Calculations on chalcopyrite CdSnP2 (I-42d) with G0W0 with spin-orbit coupling yield a theoretical VBM–CBM gap of 1.11 eV. Experimentally, it has a band gap of 1.17 eV (chalcopyrite, 298 K, direct).
Calculations on Pb2MgTeO6 (Fm-3m, no. 225) with HSE06 yield a formation energy per atom of -1.42 eV per atom.
With r²SCAN+rVV10, we obtain for Na2SO4 (P-3m1, no. 164) a total magnetic moment per atom of 0.00 μB per atom.
Calculations on Ca3GeO (C2221, no. 20) with HSE06 yield a theoretical VBM–CBM gap of 1.01 eV. In the lab, Ca3GeO (Imma) shows a band gap of 0.8 eV (powder, diffuse reflectance).
With HSE06, we obtain for BaIBr (Pnma) a theoretical VBM–CBM gap of 4.44 eV. In the lab, it shows a band gap of 5.58 eV (measured exciton peak).
Calculations on CsNb2HO5 (Imm2, no. 44) (no spin) with r²SCAN yield a V/N of 16.1 Å³ per atom.
Calculations on YZr2 (P6/mmm, no. 191) with r²SCAN yield a total magnetic moment per atom of 0.00 μB per atom.
With r²SCAN+rVV10, we obtain for Na2Sr3O4 (R-3m, no. 166) a V/N of 15.8 Å³ per atom.
Calculations on Hf4CN2S2 (P-3m1) with r²SCAN+rVV10 yield a spectral width of the transparent region above the lowest plasmon frequency of 0.00 eV, a spectral width of the hyperbolic region of 0.72 eV, a chroma C* of 18, a CIELAB L* of 61, a CIELAB red–green component of 16 and a CIELAB b* of 10.
With r²SCAN, we obtain for TiWC2 (P63/mmc, no. 194) (wavelength: 633, thickness: 10) a smallest principal value of ħω_p of 1.63 eV, a reflectance at 633 nm of 60 %, a plasmonic quality factor −ε_1/ε_2 at 633 nm of 0.00, a CIELAB L* of 80, a CIELAB red–green component of 2 and a CIELAB b* of 8.
With r²SCAN, we obtain for CsRb2Ta(O2)4 (I-42m, no. 121) (remark: without LO-TO splitting) a highest phonon wavenumber at q = 0 (without LO–TO splitting) of 898 cm⁻¹.
Calculations on RhSi3SbAs2 (Cm, no. 8) with HSE06 yield a theoretical direct gap E_g^dir of 1.23 eV.
With r²SCAN, of the electrons alone, at long wavelengths, we obtain for BaPb2IF5 (P4/nmm, no. 129) a refractive index of 1.958 and a Δn of 0.134.
With r²SCAN, we obtain for Y2Ti3O9 (Pna21, no. 33) a total magnetic moment per atom of 0.00 μB per atom.
With a learned potential, Reuss's bound at 300 K, on a structure that the potential relaxed and DFT didn't, we obtain for NaMo3Te3 (P63/m, no. 176) a MLIP-predicted bulk modulus (Reuss average) at 300 K of 32.7 GPa.
With r²SCAN+rVV10, we obtain for SbOI (P4/nmm, no. 129) a theoretical VBM–CBM gap of 1.47 eV.